{"compound": "SC16 gallium arsenide", "method": "WC", "atomic volume [Å³ per atom]": 21.4, "lab value": "GaAs (F-43m): volume 22.59 Å³/atom (diffraction)"}
{"compound": "ZnLa₂Ca", "space_group": "P4/mmm", "system": "-0.8% equibiaxial strain in (100)", "method": "r2SCAN+SOC", "atomic volume [Å³ per atom]": 33.6}
{"compound": "FeB", "space_group": "Cmcm", "method": "DFT (PBEsol)", "atomic volume [Å³ per atom]": 7.7, "lab value": "FeB (Pnma): volume 8.23 Å³/atom (300 K, diffraction)"}
{"compound": "Pt₂HfSSe₅", "space_group": "P3m1", "system": "constrained to the TiPt₂SSe₅ lattice", "method": "r2SCAN+D3(BJ)", "remark": "without LO-TO splitting", "highest optical phonon frequency at Γ [1/cm]": 328}